Computed values

Within r2SCAN, Na2LiRh3O6 in C2/m is found to have a unit-cell parameter a of 5.364 Å, a b-axis lattice constant of 9.284 Å, a lattice parameter c of 5.301 Å, a mass per unit volume of 6.119 g cm⁻³, an average nearest-neighbor distance of 2.117 Å and a β (conventional cell) of 109.8 deg.
Within PBE+D3(BJ), P substituting for Se (site 2 of 3) in HfPtSe3Te in P3m1 (under -1% of biaxial strain in the (0001) plane, 16.7% P) is found to have a unit-cell parameter a of 3.753 Å, a lattice parameter c of 11.35 Å, an average bond length at the dopant site (3 nearest neighbors) of 2.399 Å and a volume change per atom of -1.350 %.
Within PBEsol, rock-salt SnS in Fm-3m is found to have a unit-cell parameter a of 5.742 Å. Measurements on it find a = 5.8 Å (diffraction).
Sc substituting for Hf (Sc(Hf)) in hafnium sulfide (HfS₃) in P2₁/m (+1.5% biaxial strain in the (001) plane, 1/8 doping) was studied in PBE+D3(BJ), where its unit-cell parameter a equals 5.121 Å, its b-axis lattice constant equals 3.626 Å, its lattice parameter c equals 8.793 Å, its average bond length at the dopant site (8 nearest neighbors) equals 2.653 Å and its volume change per atom equals -0.143 %.
Within PBE, MgN₂Si in P3m1 is found to have a unit-cell parameter a of 3.108 Å, a lattice parameter c of 5.303 Å, a mass per unit volume of 3.009 g cm⁻³, an average nearest-neighbor distance of 1.793 Å and an average distance from Si to the nearest atom of 1.645 Å. Experiment gives MgN2Si (Pna21) a density of 3.12 g/cm³ (X-ray density, X-ray powder diffraction).
Within PBEsol, N substituting for C (N(C)) (site 3 of 3) in niobium titanium carbide (NbTi₃C₄) in Pmmm (on 1 of 16 sublattice sites) is found to have a unit-cell parameter a of 3.066 Å, a b-axis lattice constant of 4.333 Å, a lattice parameter c of 6.124 Å, an average bond length at the dopant site (6 nearest neighbors) of 2.183 Å and a volume change per atom of -0.304 %.
Pb substituting for In (Pb(In)) (site 3 of 3) in ordered In₁.₅Ga₀.₅O₃ in R3 (on 1 of 12 sublattice sites) was studied in PBEsol, where its unit-cell parameter a equals 5.405 Å, its lattice parameter c equals 14.22 Å, its average bond length at the dopant site (6 nearest neighbors) equals 2.300 Å and its volume change per atom equals 1.337 %.
Bi substituting for Te (site 1 of 2) in Sn4SSe5Te2 in P3m1 (25% Bi) was studied in PBE+D3(BJ), where its unit-cell parameter a equals 3.852 Å, its average bond length at the dopant site (3 nearest neighbors) equals 2.996 Å and its volume change per atom equals -0.181 %.
Ga substituting for Zn (Ga(Zn)) in cobalt zinc oxide (CoZnO₃) in R3̄ (on 1 of 8 sublattice sites) was studied in PBEsol, where its unit-cell parameter a equals 4.889 Å, its lattice parameter c equals 13.46 Å, its average bond length at the dopant site (3 nearest neighbors) equals 1.927 Å and its volume change per atom equals -0.360 %.
As substituting for S (As(S)) in O1-LiS₂Ti (As doping level: 25%) was studied in PBEsol, where its unit-cell parameter a equals 3.404 Å, its lattice parameter c equals 6.346 Å, its average bond length at the dopant site (6 nearest neighbors) equals 2.614 Å and its volume change per atom equals 3.633 %.
Within PBEsol, I substituting for Te (I(Te)) in GeSeSnTe in R3m (on 1 of 7 sublattice sites) is found to have a unit-cell parameter a of 4.227 Å, a lattice parameter c of 20.50 Å, an average bond length at the dopant site (3 nearest neighbors) of 3.105 Å and a volume change per atom of 0.855 %.
ZrTiInN in P-6m2 was studied in PBE, where its unit-cell parameter a equals 3.193 Å and its lattice parameter c equals 14.59 Å.